DFT results

compound; space group; method; result; experiment
tetragonal NpOs2Si2; I4/mmm, No. 139; DFT-PBE; volume 16.8 A^3/atom; -
Eu2SF2; P-3m1; DFT-r2SCAN; volume 20.0 A^3/atom; -
U2O2Cl5; Cmmm; r2SCAN+rVV10; ΔHf -2.59 eV/atom; U2O2Cl5 (phase not stated): formation enthalpy = -2197.4 kJ/mol (single crystal, 298.15 K, solution calorimetry)
hexagonal NpB2; P6/mmm, No. 191; DFT-PBE; "largest atomic magnetic moment 2.09 μ_B; net magnetization 0.00 T; modulus of the electron spin polarization P(EF) 0.0 %; magnetic energy difference ΔE = E_other − EFM (lowest-energy other order) -50 meV per magnetic atom"; saturation moment per atom = 0.1 μB (AlB2 type, approximate, magnetization)
monoclinic SbF3; C2/m, No. 12; r2SCAN+rVV10; volume 19.1 A^3/atom; SbF3 (Ama2): volume = 16.76 Å³/atom (diffraction)
cubic MnZn2; Fd-3m, No. 227; DFT-PBE; net spin moment 0.00 μ_B/atom; -
tetragonal TiO2; I4/mmm, No. 139; DFT-r2SCAN; ΔHf -3.28 eV/atom; TiO2 (phase not stated): formation enthalpy = -944.7 kJ/mol (298 K)
monoclinic KSbB2O6; Cc, No. 9; PBEsol, at 300 K with vibrations; finite-temperature volume V at 300 K (DFT-PBEsol, vibrations included) 12.64 A^3/atom; volume = 12.15 Å³/atom (293 K, diffraction)